Formula, Space group, Theory, Mean atomic volume [Å3/atom], observed
ZnS2O7, P21, DFT (PBE), 14.1, -
Ni3Co2CaP3, Cmcm, r2SCAN meta-GGA, 12.8, -
Ti3MgLi2O8, R3m, r2SCAN meta-GGA, 10.4, -
SmRh2Ge2, I4/mmm, r2SCAN meta-GGA, 17.8, -
AuPdRbCl4, P2_1/m, r2SCAN meta-GGA, 30.4, -
AlThGe, I4_1md, r2SCAN meta-GGA, 22.5, -
TiCl3, P6_322, DFT (PBE), 22.4, TiCl3 (R-3): volume = 24.04 Å³/atom (diffraction)
CuLa2PO2, P6_3/mmc, DFT (PBE), 18.0, -
Os2Ta2Ti, I4/mmm, DFT (PBE), 16.1, -
Ba2BeP2, Ibam, r²SCAN+rVV10, 26.4, -
BiAsO4, I4_1/amd, r²SCAN+rVV10, 14.1, BiAsO4 (P21/c): volume = 13.35 Å³/atom (diffraction)
LaRu2C2, I4/mmm, r2SCAN meta-GGA, 14.7, -
SnVRh2, I4/mmm, r2SCAN meta-GGA, 15.2, volume = 15.04 Å³/atom (diffraction)
Sc2PaCe3, I4_1/amd, r2SCAN meta-GGA, 26.0, -
K4Cu3MnF12, P42/mmc, r2SCAN meta-GGA, 13.4, -
La2SnI2, R-3m, rev-vdW-DF2, 39.6, -